Computed values

crystal & space group & case & functional & remark & result & experimental value \\
\hline
Ru5Pt & Pmmn & - & MACE-MPA-0 (machine-learned potential) & - & volume 14 Å³ per atom & - \\
Nb3VC2 & P3m1 & - & MACE-MPA-0 (machine-learned potential) & doubtful: the cell is unstable against strain in DFT & shear modulus (Hill average) 87.03 GPa; Young's modulus (Hill average) 232.9 GPa; elastic constant C11 405.2 GPa; elastic constant C12 166.6 GPa; elastic constant C13 151.4 GPa; elastic constant C33 409.5 GPa & - \\
Mg2GeSiO6 & Cc & - & AM05 & - & electron effective mass 0.42 electron masses & - \\
Ga6P3As2Sb & Cm & +1% biaxial strain in the (010) plane & PBEsol & - & energy relative to the unstrained cell 1.984 meV/atom; mean in-plane stress, positive in tension 1.541 GPa & - \\
tetrataenite (NiFe) & - & +3% biaxial strain in the (100) plane & PBE & - & magnetic moment 1.6 μB per atom & unstrained NiFe (alloy, Fm-3m): saturation moment per atom 1.64 μB (magnetic induction) \\
LaYNi$_{2}$O$_{6}$ & P4/mmm & - & LDA & doubtful: it includes the strain energy of another functional's geometry & formation energy -2.4 eV per atom & - \\
wurtzite GaN & P63mc & +2% biaxial strain in the (0001) plane & AM05 & - & hole mass (harmonic mean over directions) 0.354 m_e; energy relative to the unstrained cell 11.41 meV/atom; mean in-plane stress, positive in tension 7.487 GPa & unstrained GaN (P63mc): hole mass 0.6 m_e (density-of-states) \\
CoRh & P-6m2 & - & MACE-MPA-0 (machine-learned potential) & - & shear modulus (Hill average) 116.7 GPa; Young's modulus (Hill average) 298.7 GPa; elastic constant C11 406.7 GPa; elastic constant C12 157.3 GPa; elastic constant C13 125.9 GPa; elastic constant C33 406.1 GPa & - \\
Mg2InGa3O8 & R-3m & -1.6% biaxial strain in the (0001) plane & r2SCAN & - & theoretical smallest direct gap 3.483 eV & - \\
NaCl-type scandium monophosphide & - & at 4 GPa & PBEsol & - & lattice constant a 5.189 Å; density 3.610 g/cm³; mean distance to the nearest neighbour 2.594 Å; shortest distance from P to its first shell of neighbours 2.594 Å; longest distance from P to its first shell of neighbours 2.594 Å; change in volume -3.501 % & ScP (Fm-3m) at ambient pressure: a = 5.312 Å (X-ray diffraction), density 3.28 g/cm³ (X-ray) \\
Ti$_{2}$VTa$_{2}$C$_{5}$ & R$\bar{3}$m & +0.75% biaxial strain in the (0001) plane & PET-MAD-S 1.6 (machine-learned potential) & - & volume 10 Å³ per atom & - \\
rhombohedral barium metatitanate & R3m & -2.4% biaxial strain in the (0001) plane & PET-OMat-S+D3(BJ) (machine-learned potential) & without LO-TO splitting & highest zone-center phonon 545 cm⁻¹ & unstrained BaTiO3 (R3m): highest zone-centre phonon 522 cm⁻¹ (single crystal, Raman scattering) \\
FeSi-type ruthenium monosilicide & P2$_{1}$3 & - & HSE06@PBE & doubtful: the step to a band edge, which was taken from another method's bands, may not hold here & theoretical band gap 0.4 eV & band gap 0.26 eV (electrical transport) \\
Ca$_{3}$Ag$_{3}$SbPAs & P$\bar{6}$ & - & PBEsol & - & lattice constant a 7.158 Å; lattice constant c 4.304 Å; density 5.838 g/cm³; mean distance to the nearest neighbour 2.790 Å; shortest distance from Sb to its first shell of neighbours 2.810 Å; longest distance from Sb to its first shell of neighbours 3.113 Å & - \\
WMoS$_{4}$ & - & sheet, +3.2% uniaxial strain along a shortest lattice vector & PET-OMat-S+D3(BJ) (machine-learned potential) & - & energy relative to the unstrained cell 10.56 meV/atom; uniaxial stress, positive in tension 3.538 N/m & - \\
MgZnO2 & P3m1 & +1% biaxial strain in the (0001) plane & GLLB-SC & - & electron effective mass 0.33 electron masses & - \\
Ge$_{3}$Si$_{5}$ & Cm & -1.5% uniaxial strain along [100] & GFN1-xTB (tight binding) & without LO-TO splitting & highest zone-center phonon 444 cm⁻¹ & - \\
RuNiCoAl2 & I4mm & - & PBE & - & magnetic moment 0.5 μB per atom & - \\
LaYTa2O8 & P2 & +1.5% shear strain between [010] and [100] & vdW-DF-cx & - & electron effective mass 1.76 electron masses & - \\
AlGaAsP & Pmm2 & -1.2% biaxial strain in the (010) plane & HSE06@PBE & - & theoretical smallest direct gap 1.984 eV & - \\
YScN$_{2}$ & C2/m & - & SevenNet-0 (machine-learned potential) & without LO-TO splitting & highest zone-center phonon 612 cm⁻¹ & - \\
MgAl$_{2}$ & I4/mmm & at 4 GPa & PET-OMat-S (machine-learned potential) & - & lowest optical phonon at the zone centre (negative if imaginary) 183.6 cm⁻¹ & - \\
cubic gallium monoarsenide & - & - & GFN1-xTB (tight binding) & - & bulk modulus 56 GPa & bulk modulus 75.5 GPa (zincblende, 300 K) \\
ScInN$_{2}$ & R$\bar{3}$m & - & r2SCAN & without LO-TO splitting & highest zone-center phonon 600 cm⁻¹ & - \\
W$_{2}$SSe$_{2}$Te & P3m1 & P3m1 order with 13% unlike pairs & HSEsol & doubtful: it includes the strain energy of another functional's geometry & energy relative to the P3m1 order with 22% unlike pairs -6.032 meV/atom & - \\
wurtzite AlN & P63mc & - & PBE0@PBE & - & theoretical smallest direct gap 6.172 eV & band gap 6.2 eV (wurtzite, 300 K, direct) \\
SnPb$_{3}$Se$_{3}$Te & P4mm & - & HSE06@PBE & doubtful: the step to a band edge, which was taken from another method's bands, may not hold here & theoretical band gap 0.0 eV & - \\
zinc blende cadmium(II) telluride & - & - & B3LYP & - & theoretical band gap 1.9 eV & band gap 1.43 eV (zincblende, 298 K) \\
HfSSe & - & sheet, on the lattice of PtSSe & PBEsol & - & ionization energy 5.6 eV & - \\
strontium metaplumbate (SrPbO$_{3}$) & Imma & - & PBE & - & density 7.349 g/cm³; mean distance to the nearest neighbour 2.265 Å; lattice constant a 6.011 Å; lattice constant b 8.524 Å; lattice constant c 6.048 Å; shortest distance from Pb to another atom 2.199 Å & SrPbO3 (orthorhombic distorted perovskite, Pnma): density 7.79 g/cm³ \\
hcp iridium & - & +2% biaxial strain in the (0001) plane & GFN1-xTB (tight binding) & without LO-TO splitting & highest zone-center phonon 107 cm⁻¹ & - \\
Si3Ge2Sn & Imm2 & +2.4% biaxial strain in the (001) plane, other dimensions held & r2SCAN & - & mean distance to the nearest neighbour 2.475 Å; shortest distance from Sn to its first shell of neighbours 2.590 Å; longest distance from Sn to its first shell of neighbours 2.626 Å & - \\